Computed values

With r²SCAN, we obtain for orthorhombic BaYCuSe3 (Cmcm, No. 63) (-3% (001) biaxial strain) a lattice constant a of 4.043 Å, a cell length b of 13.60 Å, a lattice constant c of 10.82 Å, a crystal density of 5.879 g/cc, an average nearest-neighbor distance of 2.641 Å and a minimum first-shell coordination distance d_min of Se of 2.454 Å.
Calculations on Fr2NbSeCl5 (I4mm) with r²SCAN yield a lattice constant a of 7.532 Å, a lattice constant c of 10.66 Å, a crystal density of 4.367 g/cc, an average nearest-neighbor distance of 2.719 Å, a minimum first-shell coordination distance d_min of Nb of 2.333 Å and a maximum distance from Nb to its first-shell neighbors of 2.591 Å.
With r²SCAN, we obtain for orthorhombic Ba2PtZnSb2 (Amm2, No. 38) a lattice constant a of 9.909 Å, a cell length b of 4.654 Å, a lattice constant c of 8.010 Å, a crystal density of 7.001 g/cc, an average nearest-neighbor distance of 2.940 Å and a mean nearest-neighbour (NN) distance of zinc for a coordination number of 3 of 2.679 Å.
With r²SCAN, we obtain for θ-alumina (C2/m, No. 12) (P = 6 GPa) a lattice constant a of 11.65 Å, a cell length b of 2.884 Å, a lattice constant c of 5.580 Å, a crystal density of 3.723 g/cc, an average nearest-neighbor distance of 1.771 Å and a minimum first-shell coordination distance d_min of O of 1.743 Å. When Al2O3 (C2/m) is measured, a = 11.795, b = 2.91, c = 5.621 Å (powder, diffraction structure refinement, on the paper's own axes). When Al2O3 (θ, C2/m) at ambient pressure is measured, the density is 3.56 g/cm³ (293 K).